rSCAN run on BiGaTe3, 2D sheet, keeping the BiSbTe3 lattice (remark: doubtful) finished: IP = 4.6 eV
PET-OMat-S (machine-learned potential) run on Cu2In3Sn in Amm2, at 4.5 GPa finished: mean atomic volume = 20 Å³ per atom
MEAM (force field) run on MnCoNi2 in Pmmm, orthorhombic, ε_biax = -0.8% in the (001) plane (remark: not the ground state) finished: strain energy Es = 1.478 meV per atom, average in-plane normal stress (+ tensile, − compressive) = -2.619 GPa
r2SCAN run on Fe3Mn5Pt8 in Amm2, orthorhombic (remark: not the ground state; doubtful: it includes the strain energy of another functional's geometry) finished: enthalpy of formation = -0.5 eV/atom
PBEsol run on Bi2CdO4 in I4/mmm, tetragonal, P = 4 GPa finished: electronic density of states near the Fermi level (within about 0.2 eV) = 0.068 states/eV per atom
PBE run on HfSnSi2O8 in I-4m2, +3% biaxial strain in the (110) plane, other dimensions held finished: average in-plane normal stress (+ tensile, − compressive) = 12.60 GPa
revPBE run on Ti8Mo4CN3 in P-3m1 finished: electronic density of states near the Fermi level (within about 0.4 eV) = 0.891 states/eV per atom
PBE0 run on TiSiO4 in Cmmm, +1.5% biaxial strain in the (010) plane, other dimensions held finished: calculated bandgap = 3.4 eV
r2SCAN run on La2ScInO6 in P21/c, monoclinic finished: enthalpy of formation = -3.3 eV/atom
r2SCAN run on Ba2TiSnO6 in P4/mmm, tetragonal, uniaxial strain ε = +1.2% along [001] finished: mean atomic volume = 14 Å³ per atom
PBEsol run on cubic perovskite PbSnO3 in Pm-3m, started as Pmmm finished: volumetric mass density = 9.173 g/cc, mean nearest-neighbor separation = 2.207 Å, a = 4.075 Å, shortest Pb–X distance (X any atom) = 2.882 Å [experimental value: PbSnO3 (phase not stated): density = 8.1 g/cm³]
PBE run on B20 FeSi, uniaxial strain ε = +1.6% along [111] (remark: without LO-TO splitting) finished: highest optical phonon frequency at Γ = 464 cm⁻¹ [experimental value: unstrained FeSi (cubic B20, P213): highest zone-centre phonon = 436 cm⁻¹ (Raman scattering)]
r2SCAN run on Y2HfGeO7 in Cm, monoclinic, P = 2.5 GPa finished: calculated Eg^dir = 2.993 eV
PBEsol run on NaPF6 in Fm-3m, cubic finished: static k value = 3
r²SCAN+rVV10 run on 2H-MoTe2 in P63/mmc, hexagonal, uniaxial strain ε = +0.5% along [11-20] finished: mean atomic volume = 26 Å³ per atom [experimental value: unstrained MoTe2 (P63/mmc): volume = 24.96 Å³/atom (diffraction)]
PET-OMat-S (machine-learned potential) run on Fe3CoPtNi in P3m1, trigonal, ε_biax = -0.75% in the (0001) plane finished: strain energy Es = 1.518 meV per atom, average in-plane normal stress (+ tensile, − compressive) = -2.703 GPa
PET-OMat-S (machine-learned potential) run on Fe in Fm-3m, cubic finished: Hill shear modulus = 99.70 GPa, Young's modulus (Voigt–Reuss–Hill average) = 228.5 GPa, elastic constant C11 = 167.3 GPa, elastic constant C12 = 77.62 GPa, elastic constant C44 = 168.8 GPa, Hill-averaged Poisson ratio = 0.146 [experimental value: Fe (Im-3m): shear modulus = 81.6 GPa (293 K); Fe (bcc, Im-3m): Poisson's ratio = 0.293; Fe (ferrite (bcc), Im-3m): Young's modulus = 211 GPa (293 K, dynamic technique)]
PBE run on Pd2GeBi in Cm, monoclinic, uniaxial strain ε = +1% along [100] finished: longest Ge–neighbour distance in the first coordination sphere = 2.943 Å, average lateral strain = -0.377 %
PBEsol run on KLaTi2O6 in Amm2, orthorhombic, ε_biax = +2% in the (001) plane finished: calculated Eg^dir = 2.087 eV
PBE run on K2ReCl3Br3 in R3m, rhombohedral, [0001]–[1-100] shear strain: +1.5% finished: largest on-site spin moment = 2.203 Bohr magnetons, strain energy Es = 0.128 meV per atom, τ = 0.085 GPa
PBEsol run on ordered YRe2Si0.5Ge0.5C in Amm2, orthorhombic, ε_biax = -2.4% in the (001) plane (remark: doubtful: the average over energy may be far from the value at the Fermi level itself, and can even change the other way) finished: electronic density of states near the Fermi level (within about 0.2 eV) = 0.521 states/eV per atom
PBEsol run on NaCaSb in P4/nmm, tetragonal finished: volumetric mass density = 3.016 g/cc, mean nearest-neighbor separation = 3.089 Å, a = 5.119 Å, cell length c = 7.766 Å, ⟨d⟩ from the Ca site to its 4 NNs = 3.108 Å
GW (G0W0 from PBE) run on h-BN, ε_biax = -2.25% in the (0001) plane finished: calculated Eg^dir = 5.193 eV [experimental value: BN (hexagonal (h-BN), P63/mmc): smallest direct gap = 6.45 eV (film, doped, 300 K, photocurrent excitation spectroscopy)]
PET-MAD-S 1.6+D3(BJ) (machine-learned potential) run on ordered AlAs0.5Sb0.5 in P-4m2, tetragonal finished: incompressibility = 60 GPa